First-principles data

With r2SCAN, we obtain for BaPd(NO₂)₄·H₂O (space group P2₁/c) a r²SCAN energy gap without spin-orbit interaction of 2.38 eV.
Calculations on LaSrAsS (space group R3m) with r2SCAN yield a r²SCAN energy gap without spin-orbit interaction of 1.02 eV.
With r2SCAN, we obtain for PdLa₂Se₃ (space group Pnma) a r²SCAN energy gap without spin-orbit interaction of 0.48 eV.
Calculations on Hg₂Ag₂BaO₄ (space group P4/nbm) with r2SCAN yield a r²SCAN energy gap without spin-orbit interaction of 1.47 eV.
Calculations on hydrogen (H) (space group P6₃/mmc) with r2SCAN yield a r²SCAN energy gap without spin-orbit interaction of 9.33 eV. As measured, H2 (solid, P63/mmc) has a band gap of 15.0 eV (solid molecular hydrogen).
Calculations on BiNaKCs (space group P-3m1) with r2SCAN yield a r²SCAN energy gap without spin-orbit interaction of 0.50 eV.
With r2SCAN, we obtain for CuCsBrCl (space group Cmcm) a r²SCAN energy gap without spin-orbit interaction of 2.05 eV.
Calculations on SnIBr (space group P3m1) with r2SCAN yield a r²SCAN energy gap without spin-orbit interaction of 2.22 eV.
With r2SCAN, we obtain for SiOF₂ (space group Pnna) a r²SCAN energy gap without spin-orbit interaction of 7.27 eV.
Calculations on Ca3In2Cl8 (space group C2/m) with r2SCAN yield a r²SCAN energy gap without spin-orbit interaction of 4.26 eV.
Calculations on C₁₆H₁₇N₃O₄ (space group P-1) with r2SCAN yield a r²SCAN energy gap without spin-orbit interaction of 1.91 eV.
Calculations on C8H10CdCl2N4 (space group Pc) with r2SCAN yield a r²SCAN energy gap without spin-orbit interaction of 4.10 eV.
Calculations on Na₂Ba₂B₁₀O₁₉H₂ (space group C2) with r2SCAN yield a r²SCAN energy gap without spin-orbit interaction of 5.47 eV.
Calculations on CePbRb₂Se₄ (space group P2/m) with r2SCAN yield a r²SCAN energy gap without spin-orbit interaction of 0.56 eV.
Calculations on MoNa₂S₄ (space group P2₁/m) with r2SCAN yield a r²SCAN energy gap without spin-orbit interaction of 1.41 eV.
Calculations on MgPa2O6 (space group Pnnm) with r2SCAN yield a r²SCAN energy gap without spin-orbit interaction of 3.21 eV.
With r2SCAN, we obtain for SnSr₂ (space group Pnma) a r²SCAN energy gap without spin-orbit interaction of 0.52 eV.
Calculations on K₂(H₆TeO₆)(NO₃)₂·2H₂O (space group P2₁/c) with r2SCAN yield a r²SCAN energy gap without spin-orbit interaction of 3.94 eV.
With r2SCAN, we obtain for ordered SrTe₀.₇₅Se₀.₂₅ (space group P2/c) a r²SCAN energy gap without spin-orbit interaction of 2.16 eV.
With r2SCAN, we obtain for BeAgRbBr₄ (space group P2₁/m) a r²SCAN energy gap without spin-orbit interaction of 3.64 eV.
Calculations on MgAl10O16 (space group R3m) with r2SCAN yield a r²SCAN energy gap without spin-orbit interaction of 5.54 eV.
Calculations on AcReO4F2 (space group P1) with r2SCAN yield a r²SCAN energy gap without spin-orbit interaction of 4.68 eV.
With r2SCAN, we obtain for C₆H₆BClO₂ (space group P2₁/c) a r²SCAN energy gap without spin-orbit interaction of 3.98 eV.
With r2SCAN, we obtain for ε-gallium monotelluride (space group P-6m2) a r²SCAN energy gap without spin-orbit interaction of 0.73 eV. As measured, GaTe (monoclinic layered, C2/m) has a band gap of 1.66 eV (photoluminescence).